r2SCAN meta-GGA run on tetragonal zirconium titanate (I41/amd) finished: formation energy = -3.44 eV per atom [measured: ZrTiO4 (Pbcn): formation enthalpy = -2024.1 kJ/mol (298 K)]
r2SCAN meta-GGA run on trigonal Sr3CdTa2O9 (P-3m1) finished: formation energy = -3.00 eV per atom
r2SCAN meta-GGA run on cubic Na2AuTl (Fm-3m) finished: formation energy = -0.17 eV per atom
r2SCAN meta-GGA run on triclinic NaSb3O4I2 (P1) finished: formation energy = -1.24 eV per atom
DFT (PBEsol) run on trigonal NbPb4Se2 (P3m1) finished: formation energy = -0.41 eV per atom
r2SCAN meta-GGA run on CuScTeS (P21/m) finished: formation energy = -1.21 eV per atom
r2SCAN meta-GGA run on LiCaAl3N4 (I41/a) finished: formation energy = -1.40 eV per atom
r²SCAN+rVV10 run on orthorhombic yttrium metaborate (Pbcn) finished: formation energy = -3.01 eV per atom
HSE06 hybrid DFT run on monoclinic CsAsSe2 (Cm) finished: formation energy = -0.67 eV per atom
r2SCAN meta-GGA run on triclinic Si12O23 (P1) finished: formation energy = -2.95 eV per atom
r2SCAN meta-GGA run on hexagonal DyHgPb (P-62m) finished: formation energy = -0.36 eV per atom
r2SCAN meta-GGA run on PbFeO3 (I4mm) finished: formation energy = -1.33 eV per atom
HSE06 hybrid DFT run on spinel CdAl2O4 (Fd-3m) finished: formation energy = -2.54 eV per atom [measured: formation enthalpy = -1917 kJ/mol (298 K, Kubaschewski's thermochemical tables)]
r²SCAN+rVV10 run on monoclinic tantalum trisulfide (P21/m) finished: formation energy = -0.92 eV per atom
r²SCAN+D4 run on Hf2Nb(SH)S5 (Cm) finished: formation energy = -1.36 eV per atom
r2SCAN meta-GGA run on hexagonal CaMg2GaN3 (P63/mmc) finished: formation energy = -0.80 eV per atom
r2SCAN meta-GGA run on orthorhombic potassium triselenide (Cmc21) finished: formation energy = -0.95 eV per atom
r²SCAN+rVV10 run on orthorhombic BaIn2Br4 (Pmmn) finished: formation energy = -1.47 eV per atom
r²SCAN+rVV10 run on orthorhombic CsAgO2 (Cmcm) finished: formation energy = -0.79 eV per atom
r2SCAN meta-GGA run on CaAlSi3 (P3m1) finished: formation energy = -0.17 eV per atom
r2SCAN meta-GGA run on Li2LaSb (Fm-3m) finished: formation energy = -0.60 eV per atom
rev-vdW-DF2 run on hexagonal BaAlSi (P-6m2) finished: formation energy = -0.45 eV per atom
rev-vdW-DF2 run on Sn2TaMoS4 (P-6m2) finished: formation energy = -0.78 eV per atom
r²SCAN+rVV10 run on rhombohedral K3SbBr6 (R-3) finished: formation energy = -1.44 eV per atom
r2SCAN meta-GGA run on triclinic Ca2NbN3 (P-1) finished: formation energy = -1.38 eV per atom
DFT (PBEsol) run on hexagonal CaZnGa (P63/mmc) finished: formation energy = -0.42 eV per atom
r²SCAN+rVV10 run on orthorhombic Re2O3NF2 (Pmmm) finished: formation energy = -1.49 eV per atom
DFT (PBE) run on hexagonal SrYbIn2Sn2 (P-6m2) finished: formation energy = -0.44 eV per atom
r2SCAN meta-GGA run on TlGaSe (P-3m1) finished: formation energy = -0.42 eV per atom
r²SCAN+U run on triclinic In3CrO6 (P1) finished: formation energy = -2.00 eV per atom
r2SCAN meta-GGA run on orthorhombic Cs2HfO3 (Cmcm) finished: formation energy = -2.70 eV per atom
r²SCAN+rVV10 run on YIr2Si2 (I4/mmm) finished: formation energy = -1.17 eV per atom